DFT results

HSE06 predicts that F₂HMgRb in P6₃/mmc, No. 194 has a calculated energy gap of 5.9 eV.
DD-r2SCANH gives C₂CaN₂S₂ in C2/m, No. 12 a calculated energy gap of 5.1 eV.
HSE06 predicts that K₂O₆OsZn in Fm3̄m, No. 225 has a calculated energy gap of 2.1 eV.
HSE06 gives HLi₄N in I4₁/a, No. 88 a calculated energy gap of 3.0 eV.
DD-r2SCANH with spin-orbit coupling predicts that Cs2SnF4 in Fmm2 has a calculated energy gap of 6.4 eV.
HSE06 predicts that Cs₂F₆InSc in Fm3̄m, No. 225 has a calculated energy gap of 4.9 eV.
rev-vdW-DF2 gives Cs₄F₄HgTe in P3m1, No. 156 a calculated energy gap of 0.7 eV.
DD-r2SCANH with spin-orbit coupling gives RbB3O5 in P212121 a calculated energy gap of 10.0 eV.
r2SCAN predicts that AlNZr₃ in Cmcm, No. 63 has a calculated energy gap of 0.0 eV.
r2SCAN predicts that Se₂Zr in P3̄m1, No. 164 (spin-unpolarized) has a calculated energy gap of 0.4 eV. Experiment gives Se2Zr (C6 (CdI2 type), P-3m1) an optical gap of 1.2 eV (298 K).
r2SCAN gives LiCaCl3 in C2/m a calculated energy gap of 5.8 eV.
HSE06 predicts that NaSrSb in Pnma has a calculated energy gap of 1.7 eV.
HSE06 gives Li2InBi in Fm-3m a calculated energy gap of 0.0 eV.
HSE06 gives ScF3 in P6/mmm a calculated energy gap of 8.8 eV.
r2SCAN+D4 predicts that hexagonal Ge₂Sb₂Se₄Te has a calculated energy gap of 0.5 eV.
r2SCAN gives BaEuO₄Si in Pnma, No. 62 a calculated energy gap of 1.1 eV.
HSE06 predicts that AgCl₆InMg in P312, No. 149 has a calculated energy gap of 3.6 eV.
r2SCAN gives O₄PSm in P6₂22, No. 180 (remark: 4f levels left out) a calculated energy gap of 6.0 eV.
HSE06 predicts that BrCl₅NbRb in P1, No. 1 has a calculated energy gap of 2.8 eV.
HSE06 predicts that CuGaK₂P₂ in Pnma, No. 62 has a calculated energy gap of 0.7 eV.
GW (G₀W₀@r2SCAN) predicts that ZrCuSiAs-type AsLaOZn in P4/nmm, No. 129 has a calculated energy gap of 1.6 eV. As measured, it has a band gap of 1.5 eV (tetragonal ZrCuSiAs-type, quoted from earlier work).
DD-RSH-CAM with spin-orbit coupling predicts that F₆GaIn₂Na in Fm3̄m, No. 225 has a calculated energy gap of 5.2 eV.
HSE06 predicts that Br₇Nb₃S in P3m1, No. 156 has a calculated energy gap of 1.6 eV.
PBEsol predicts that CeNiPb in F4̄3m, No. 216 has a calculated energy gap of 0.2 eV.